Computed values

crystal & space group & theory & volume [Å3/atom] & measured \\
\hline
orthorhombic Hg$_{2}$Li$_{10}$S$_{7}$ & Fmm2, No. 42 & r2SCAN meta-GGA & 18.2 & - \\
monoclinic W$_{2}$Ho$_{3}$B$_{10}$ & C2/m, No. 12 & DFT (PBE) & 10.3 & - \\
orthorhombic HfCsF$_{5}$ & Cmm2, No. 35 & PBE0 & 17.5 & - \\
tetragonal HgTl$_{2}$GeTe$_{4}$ & I-42m, No. 121 & r2SCAN meta-GGA & 32.9 & volume 30.85 Å³/atom (175 K, diffraction) \\